{"formula": "LaPtNi2Pd2", "sg": "Cmmm", "xc": "AM05", "calculated band-gap energy [eV]": 0.00}
{"formula": "Sr2Bi2O4BrCl", "sg": "Pm", "xc": "HLE17", "calculated band-gap energy [eV]": 4.38}
{"formula": "manganese", "sg": "Pm-3n", "expt.": "Mn (P4132): band gap 0 eV (a metal, no gap)", "xc": "r2SCAN", "calculated band-gap energy [eV]": 0.00}
{"formula": "ordered InAs0.4Sb0.6", "sg": "R-3m", "case": "(11-20) surface, 6.1 Å thick", "expt.": "bulk InAs0.4Sb0.6 (alloy, F-43m): optical gap 0.1 eV (298 K, approximate composition of gap minimum; may be raised by Moss-Burstein shift, optical absorption)", "xc": "PBEsol", "calculated band-gap energy [eV]": 0.00}
{"formula": "PtIn5", "sg": "I4/mcm", "case": "(1 0 0) surface, 3.5 Å thick", "xc": "HISS", "calculated band-gap energy [eV]": 0.00}
{"formula": "Ag9Cu", "sg": "P2/m", "xc": "r²SCAN+SOC", "calculated band-gap energy [eV]": 0.00}
{"formula": "Mg2Cd3S3Te2", "sg": "R3m", "case": "(11-20) surface, 4.3 Å thick", "xc": "r2SCAN", "calculated band-gap energy [eV]": 2.86}
{"formula": "Ti3W4", "sg": "R-3m", "case": "(0001) surface, 19.0 Å thick", "xc": "HSE06", "calculated band-gap energy [eV]": 0.00}
{"formula": "CoPtNi2", "sg": "P4mm", "case": "(1 1 0) surface, 7.4 Å thick", "xc": "PBEsol", "calculated band-gap energy [eV]": 0.00}
{"formula": "V5Cr4Zn", "sg": "P4/mmm", "case": "(1 1 0) surface, 4.1 Å thick", "xc": "HISS", "calculated band-gap energy [eV]": 0.00}
{"formula": "LaYZn2In2", "sg": "P-3m1", "xc": "HSE06", "calculated band-gap energy [eV]": 0.00}
{"formula": "YNi2Sb2", "case": "(100) surface slab, approximately 9 Å thick, indexed in the ordered unit cell, with Pd on the outermost Ni sites", "xc": "r2SCAN", "calculated band-gap energy [eV]": 0.00}